Calculated properties

[HSE06] BaAg2SiSe2Te2 (space group Fmm2, orthorhombic), +3% uniaxial strain along [001], other dimensions held: ⟨dNN⟩ = 2.616 Å, shortest bond length from Si to its first coordination sphere = 2.267 Å, largest Si–ligand distance in the first coordination shell = 2.522 Å
[PBEsol+DMFT] Ti2IrPtNi2Ga2 (space group P-4m2), on the lattice of Ti2IrPtNi2Al2: largest paramagnetic-state d-shell local moment at long times = 0.184 μ_B, largest instantaneous d-electron local moment = 1.554 μ_B, quasiparticle mass enhancement = 1.313
[PBEsol] ZnGaF5 (space group Immm): V/N = 12.8 Å3/atom
[PBEsol] Ni3Au (space group P63/mmc, hexagonal): magnetic moment per atom = 0.38 Bohr magnetons per atom [observed: Ni0.75Au0.25 (alloy, Fm-3m): saturation moment per atom = 0.32 μB (quenched solid solution, from saturation magnetisation extrapolated to 0 K)]
[PET-OMat-S (machine-learned potential)] Fe4Cd3Ge (space group P4/mmm, tetragonal): minimum optical phonon frequency ω_min at the Γ point (imaginary modes negative) = -31.24 1/cm
[LDA] TiV2Mo (space group Fm-3m, cubic): V/N = 13.8 Å3/atom
[PET-MAD-S 1.6+D3(BJ) (machine-learned potential)] MgCd3Se2Te2 (space group P3m1, trigonal): V/N = 31.0 Å3/atom
[HSE06] RbAgPtF6 (space group P312, trigonal) (remark: doubtful): electron effective mass = 4.89 m_e
[PBEsol] GeBi2Te4 (space group I-4m2, tetragonal): computed band gap = 0.00 eV [observed: GeBi2Te4 (alloy, R-3m): band gap = 0.18 eV (10 K, photon-energy-dependent ARPES)]
[MEAM (force field)] Mn2Fe5Co3 (space group P2/m, monoclinic): minimum optical phonon frequency ω_min at the Γ point (imaginary modes negative) = 72.56 1/cm
[HSE06+BSE] Li2YAsO4 (space group P2/m, monoclinic): 589 nm reflectivity = 18.13 %, n(589 nm) = 2.483
[r²SCAN] Al4NAs3 (space group Amm2), at 4 GPa: V/N = 18.4 Å3/atom